Computed values

Calculations on NaNdTi2O6 in Pmn21 with DFT (r2SCAN) yield a shear modulus of 82 GPa and a Young's modulus of 210 GPa.
With DFT (r2SCAN), we obtain for ZnAl2Ir2O7 in R3m a shear modulus of 93 GPa and a Young's modulus of 247 GPa.
Calculations on MgBe$_{2}$O$_{3}$ in Cmc2$_{1}$ with DFT (r2SCAN) yield a shear modulus of 105 GPa and a Young's modulus of 265 GPa.
With DFT (r2SCAN), we obtain for Mg$_{2}$PtF$_{2}$ in P$\bar{3}$m1 a shear modulus of 26 GPa and a Young's modulus of 67 GPa.
With DFT (r2SCAN), we obtain for PdPtCu in P$\bar{3}$m1 a shear modulus of 72 GPa and a Young's modulus of 194 GPa.
Calculations on ordered Hf$_{0.5}$Zr$_{0.5}$O in Cm with DFT (r2SCAN) yield a shear modulus of 132 GPa and a Young's modulus of 329 GPa.
With DFT (r2SCAN), we obtain for SrHfS$_{2}$ in P6$_{3}$/mmc a shear modulus of 59 GPa and a Young's modulus of 147 GPa.
Calculations on neodymium magnesium titanate in P2$_{1}$/m with DFT (r2SCAN) yield a shear modulus of 92 GPa and a Young's modulus of 232 GPa.
With DFT (r2SCAN), we obtain for MgZr$_{2}$N$_{3}$ in Immm a shear modulus of 162 GPa and a Young's modulus of 392 GPa.
With DFT (r2SCAN), we obtain for double perovskite Ba$_{2}$ScTaO$_{6}$ a shear modulus of 103 GPa and a Young's modulus of 255 GPa.
Calculations on aluminium oxyfluoride in Pmn2$_{1}$ with DFT (r2SCAN) yield a shear modulus of 67.5 GPa and a Young's modulus of 176 GPa.
Calculations on Rh2O3 in Pbcn with DFT (r2SCAN) yield a shear modulus of 124 GPa and a Young's modulus of 320 GPa.
Calculations on RbPaO3 in Pm-3m with DFT (r2SCAN) yield a shear modulus of 71 GPa and a Young's modulus of 183 GPa.
With DFT (r2SCAN), we obtain for ReSiB$_{2}$P$_{3}$ in P6$_{3}$mc a shear modulus of 127 GPa and a Young's modulus of 304 GPa.
Calculations on Mg$_{3}$Nb$_{6}$O$_{9}$F$_{2}$ in P$\bar{3}$m1 with DFT (r2SCAN) yield a shear modulus of 79 GPa and a Young's modulus of 206 GPa.
Calculations on D022 HfGa3 in I4/mmm with DFT (r2SCAN) yield a shear modulus of 83 GPa and a Young's modulus of 200 GPa.
With DFT (r2SCAN), we obtain for Sr$_{3}$Zr$_{2}$O$_{7}$ in I4/mmm a shear modulus of 80 GPa and a Young's modulus of 202 GPa.
With DFT (r2SCAN), we obtain for Sr$_{2}$AgO$_{2}$Cl in R$\bar{3}$m a shear modulus of 19 GPa and a Young's modulus of 50 GPa.
With DFT (r2SCAN), we obtain for BaSi$_{2}$P$_{2}$ON$_{6}$ in Pmn2$_{1}$ a shear modulus of 91 GPa and a Young's modulus of 221 GPa.
With DFT (r2SCAN), we obtain for Sr$_{2}$CuO$_{2}$Br in R$\bar{3}$m a shear modulus of 20 GPa and a Young's modulus of 54 GPa.
With DFT (r2SCAN), we obtain for BaHo$_{2}$NiO$_{5}$ in P4/mbm a shear modulus of 87 GPa and a Young's modulus of 222 GPa.
With DFT (r2SCAN), we obtain for HfGaSb in I4/mmm a shear modulus of 41 GPa and a Young's modulus of 107 GPa.
With DFT (r2SCAN), we obtain for KP$_{4}$N$_{7}$ in Pmn2$_{1}$ a shear modulus of 94 GPa and a Young's modulus of 223 GPa.
With DFT (r2SCAN), we obtain for Ni2In2Ga in P-3m1 a shear modulus of 60 GPa and a Young's modulus of 154 GPa.
With DFT (r2SCAN), we obtain for tetragonal yttrium oxide fluoride in P4/nmm a shear modulus of 57 GPa and a Young's modulus of 149 GPa.
Experiment gives Ba2YNbO6 (Fm-3m) a Young's modulus of 217 GPa (nanoindentation). Calculations on barium yttrium niobate in Fm$\bar{3}$m with DFT (r2SCAN) yield a shear modulus of 85 GPa and a Young's modulus of 214 GPa.